First-principles data

Calculations on black orthorhombic CsPbI3 (+1.5% biaxial strain in (001), no Poisson relaxation) with HSE yield a computed band gap of 3.22 eV.

With rVV10, we obtain for C46H44N6O2 (P-1, #2) a volume of 9.1 Å³/atom. Experiment gives it a volume of 9.35 Å³/atom (100 K, diffraction).

With PET-OMat-S (machine-learned potential), we obtain for C2 Hf3 N2 Ta1 (R-3m, #166) a lowest optical phonon at the zone centre (negative if imaginary) of 88.02 cm⁻¹.

With r²SCAN, we obtain for hexagonal close-packed Mg (biaxial ε∥ = +1%, (0001) plane) (remark: doubtful: the k-mesh, or the interpolation on it, may be too coarse) a lowest optical phonon at the zone centre (negative if imaginary) of 135.2 cm⁻¹.

Calculations on C12 F8 N4 S2 (C2/m, #12) with r2SCAN+D3(BJ) yield a volume of 12.7 Å³/atom.

With r²SCAN, we obtain for NiCu2Sn4 intermetallic (R-3m, #166) (biaxial ε∥ = -1.5%, (0001) plane) a density of states within about 0.2 eV of the Fermi level of 0.371 states/eV per atom, an energy relative to the unstrained cell of 4.545 meV/atom and a mean in-plane stress, positive in tension of -2.425 GPa.

With LDA, we obtain for Cs2 F1 Nb1 O3 (I4mm, #107) (using the Rb2NbO3F cell parameters) a hole mass (harmonic mean over directions) of 1.553 m_e.

With r²SCAN, we obtain for As1 Sc4 Se3 (Cmmm, #65) (uniaxial [010] strain of +3%) a lattice constant a of 7.737 Å, a lattice constant b of 11.29 Å, a lattice constant c of 3.847 Å, a density of 4.858 g/cm³, a mean distance to the nearest neighbour of 2.706 Å and a shortest distance from Se to its first shell of neighbours of 2.731 Å.

With PBEsol+DMFT, we obtain for VPt4 intermetallic (C2/m, #12) a largest lasting moment of a d shell in the paramagnet of 0.340 μB, a largest instantaneous moment of a d shell of 1.908 μB and a mass enhancement of the quasiparticles of 1.101.

Calculations on strontium tantalum oxide (SrTaO3) (I4/mcm, #140) (uniaxial [110] strain of +0.5%) with GGA-PBEsol yield a volume of 13.0 Å³/atom.

Calculations on CeCuIn2 intermetallic (Cmcm, #63) with GGA-PBEsol yield a net moment of 0.22 μB/atom.

Calculations on V2Al intermetallic (Cmcm, #63) with PET-OMat-S (machine-learned potential) yield a lowest optical phonon at the zone centre (negative if imaginary) of 143.5 cm⁻¹.

Calculations on Ta5Mn4Ni intermetallic (P4/mmm, #123) (under an applied pressure of 4 GPa) with r²SCAN yield a change in volume of -1.559 %.

With SevenNet-0 (machine-learned potential), we obtain for Li3 S1 Se3 V1 (R3m, #160) a volume of 28.5 Å³/atom.

With r2SCAN+D3(BJ), we obtain for Mo1 Nb1 S1 Se5 W1 (Cm, #8) (biaxial ε∥ = +1.2%, (001) plane) a lattice constant a of 17.59 Å, a lattice constant b of 3.382 Å, a lattice constant c of 6.594 Å, a density of 7.080 g/cm³, a mean distance to the nearest neighbour of 2.502 Å and a shortest distance from Se to its first shell of neighbours of 2.533 Å.

Calculations on ordered Ga0.875Al0.125Se0.625S0.375 (P3m1, #156) (biaxial ε∥ = +1.5%, (0001) plane) with r2SCAN+D3(BJ) yield a computed smallest direct gap of 1.377 eV.

Calculations on SrCaCu4O4 (I-4m2) (+6.75% shear strain between [100] and [001]) with HSE yield a mean distance to the nearest neighbour of 1.948 Å.

With r²SCAN, we obtain for palmierite-type Ba3Nb2O8 (R-3m) (-0.5% biaxial strain in the (0001) plane) a volume of 17.3 Å³/atom. When unstrained Ba3Nb2O8 (R-3m) is measured, the volume is 17.29 Å³/atom (diffraction).

With r²SCAN, we obtain for CrRh5 intermetallic (P4/mmm, #123) a volume of 13.4 Å³/atom.

With SCAN+rVV10, we obtain for zirconium sulfide (ZrS2) (P6_3mc, #186) (biaxial ε∥ = +0.5%, (0001) plane) a mean electron mass of 0.74 m_e.

With GGA-PBEsol, we obtain for potassium nickel selenide (KNi2Se2) (I4/mmm, #139) (using the KNi2S2 cell parameters) a bulk modulus of 84 GPa.

Calculations on Ge2 Li1 P3 (Cm, #8) with GGA-PBEsol (remark: doubtful: it relaxed to a cell whose proportions differ from the given one's by over 8%) yield an energy of formation of -0.09 eV/atom.

With TASK, we obtain for S2 Se1 (R-3m, #166) a computed band gap of 1.13 eV.

With GGA-PBEsol, we obtain for Rh4NiFe5 (P3m1) a net moment of 1.37 μB/atom.

With PBEsol+SOC, we obtain for Ca1 Fe1 O6 Sb2 (R3, #146) a net moment of 0.40 μB/atom.

Calculations on Sr3Ca5Ni2S12 (R32) (-0.8% biaxial strain in the (11-20) plane) with GGA-PBEsol yield a volume of 21.0 Å³/atom.

Calculations on Pt2Ni intermetallic (Cmcm, #63) with AM05 yield a density of states within about 0.2 eV of the Fermi level of 1.530 states/eV per atom, a spin polarisation near the Fermi level of -44.12 % and a largest spin moment on one atom of 0.727 μB.

Calculations on BaSrCo4O8 (P-3) with LDA+U yield a net moment of 0.00 μB/atom.

With r²SCAN, we obtain for niobium tungsten chromium nitride (NbW4CrN6) (P-6m2, #187) (collinear AFM, moments changing sign from one (10-10) plane to the next) a volume of 10.3 Å³/atom.

Calculations on rutile VO2 with r²SCAN yield a density of 4.721 g/cm³, a mean distance to the nearest neighbour of 1.910 Å, a lattice constant a of 4.540 Å, a lattice constant c of 2.830 Å and a mean distance from the V site to its 6 nearest neighbours of 1.916 Å. Measurements on it find a density of 4.65 g/cm³ (C4 (rutile type)) and a = 4.554, c = 2.856 Å (tetragonal VO2(R), above the 68 C transition).

Calculations on CH4N2Se (P4/nmm) (at 1 GPa) with GLLB-SC yield a mean electron mass of 0.96 m_e.

With HSEsol, we obtain for Cd3 Se2 Sn2 Te3 (Imm2, #44) (using the Sn2Ge3Se2Te3 cell parameters) a computed band gap of 0.00 eV.